Calculations on boron monoselenide (BSe) [No. 194] (ISPIN = 1) with r2SCAN+rVV10 yield a mean atomic volume of 16.2 Å³/atom.

With r2SCAN, we obtain for MnCo2CuInSi [No. 99] a ρ of 8.19 g/cm3, an E_hull (compound itself excluded from the hull) of 172 meV atom⁻¹, an E_coh per atom of 4.12 eV atom⁻¹ and an electronic density of states at the Fermi level N(EF) of 0.27 per eV per atom.

With r2SCAN+rVV10, we obtain for Ti2VMoTe5 [No. 2] a magnetic moment per atom of 0.03 μB/atom.

Calculations on Nb3MoO8 [Cm] with r2SCAN+U yield an incompressibility of 166 GPa.

With r2SCAN+rVV10, we obtain for Hf2Se5 [P21/m] a ρ of 7.30 g/cm3, an E_hull (compound itself excluded from the hull) of 2 meV atom⁻¹ and an E_coh per atom of 5.17 eV atom⁻¹.

With r2SCAN, we obtain for β-molybdenum monoboride [No. 63] a mean atomic volume of 10.3 Å³/atom. In the lab, MoB (I41/amd) shows a volume of 10.23 Å³/atom (diffraction).

With r2SCAN+U, we obtain for CuHgO2 [No. 12] a calculated minimum direct band gap of 1.46 eV.

With r2SCAN+rVV10, we obtain for AgCuPtS2 [No. 14] a ρ of 8.30 g/cm3, an E_hull (compound itself excluded from the hull) of 19 meV atom⁻¹ and an E_coh per atom of 4.22 eV atom⁻¹.

With r2SCAN, we obtain for Ta30Ir7Cu3 [No. 47] a modulus of rigidity of 113 GPa and a Young's modulus of 294 GPa.

Calculations on ZnB4Sb3 [P1] with r2SCAN+rVV10 yield a ρ of 5.46 g/cm3, an E_hull (compound itself excluded from the hull) of 119 meV atom⁻¹, an E_coh per atom of 4.31 eV atom⁻¹ and an electronic density of states at the Fermi level N(EF) of 0.17 per eV per atom.

Calculations on Ti3AuSb5 [No. 113] with r2SCAN+rVV10 yield a magnetic moment per atom of 0.00 μB/atom.

With r2SCAN+rVV10, we obtain for BiScSnO5 [No. 36] an enthalpy of formation of -2.25 eV atom⁻¹.

With r2SCAN, we obtain for CoRu3 [No. 166] an enthalpy of formation of 0.06 eV atom⁻¹.

Calculations on ScAu2Al [Fm-3m] with r2SCAN yield a modulus of rigidity of 22.4 GPa and a Young's modulus of 64 GPa.

With HSE06+D3, we obtain for CuMnRhO4 [No. 74] an enthalpy of formation of -1.13 eV atom⁻¹.

Calculations on Y6CrGe [No. 11] with r2SCAN yield a max. atomic moment of 3.82 Bohr magnetons, a saturation magnetic polarisation Js of 0.09 T, an absolute spin polarisation at the Fermi level of 60 % and an energy gain of the FM state over the most stable alternative spin configuration of 41 meV per magnetic atom.

Calculations on Ra2BaIrO6 [No. 87] with HSE06 yield a calculated band gap Eg of 1.88 eV.

With r2SCAN+rVV10, we obtain for Li2BeGeO4 [No. 20] a mean atomic volume of 9.5 Å³/atom.

With r2SCAN, we obtain for Ba3ScRhBi4 [P21/m] (remark: the magnetic order is undecided) an energy gain of the FM state over the most stable alternative spin configuration of -1 meV per magnetic atom.

Calculations on aurous iodide (AuI) [No. 138] with r2SCANh yield an enthalpy of formation of -0.12 eV atom⁻¹. Experiment gives it a formation enthalpy of 0.2 kcal/mol (298 K).

With r2SCAN+DMFT at 600 K with U = 6.3 eV, J = 0.76 eV and a fixed double counting, we obtain for Fe7B3 [No. 186] (u: 6.3, j: 0.76, double counting: fixed, bands: r2scan, kelvin: 600) a magnetic-ion character at the poorer band edge in DMFT, set to 0 if gapless or if a wide band determines the gap of 0.00 %.

Calculations on Mg4TiN4 [P-1] with r2SCAN yield a mean atomic volume of 11.9 Å³/atom.

Calculations on LuTi3Nb2Mn12 [No. 8] with r2SCAN yield a modulus of rigidity of 77 GPa and a Young's modulus of 171 GPa.

With r2SCAN+rVV10, we obtain for OsSbSe [No. 4] a ρ of 10.80 g/cm3, an E_hull (compound itself excluded from the hull) of 34 meV atom⁻¹ and an E_coh per atom of 4.91 eV atom⁻¹. Experimentally, OsSbSe (arsenopyrite type, P21/c) has a density of 10.89 g/cm³ (298 K, X-ray density).